Compound; Space group; Case; Method; Remark; Result; experimental value
Sb₄Se₃S₃; -; 2D sheet; PBE+D3; doubtful; electron affinity 5.02 eV; -
In₂TeSe; -; 2D sheet; HSE03; -; electron affinity 3.65 eV; -
Na₆PBi; P-6m2, hexagonal; neutral Na monovacancy (VNa) (11-fold site), supercell of 24 atoms; AM05; doubtful; "net spin magnetisation per cell 0.192 Bohr magnetons; max. atomic spin moment ms 0.016 Bohr magnetons"; -
α-La₃Al₁₁; -; -; PBE+D3(BJ); -; density of states within about 0.4 eV of the Fermi energy 0.342 states/eV per atom; -
L21 MnCo₂Si; -; (110)-oriented surface, 7.8 Å thick film; LDA; -; total magnetic moment per atom 1.03 μ_B/atom; -
Mo₃S₅Se; Cm, monoclinic; Cl-for-S substitution (ClS) (site 3 of 5), 6.67% Cl-doped; PBE; -; "computed maximum gap around the Fermi energy 0.672 eV; computed electronic gap between occupied and empty levels 0.000 eV"; -
KNaMg₂F₆; P4/mmm, #123; Rb on the K site, substitution level 1/4; r2SCAN; -; substitution energy E_sub 0.20 eV; -
Zn5SeTe4; I-4; -; PET-MAD-S 1.6 (machine-learned potential); -; formation energy -0.64 eV atom⁻¹; -
FeNi3; Fm-3m; -; MEAM (force field); -; cell volume per atom 11.3 Å3/atom; FeNi3 (Pm-3m): volume = 11.14 Å³/atom (diffraction)
Pt₃NiSi₄; P2₁/m, monoclinic; (010)-oriented surface, 5.3 Å thick film; r2SCAN; -; work function φ 4.76 eV; -
rutile MgF₂; -; (100)-oriented surface, 7.0 Å thick film; PBEsol+D3; -; computed smallest valence-to-conduction band gap at the same k-point 6.453 eV; bulk MgF2 (P42/mnm): band gap = 12.0 eV
L12 ScIn₃; -; (111)-oriented surface, 10.3 Å thick film; PBEsol; -; work function φ 4.15 eV; -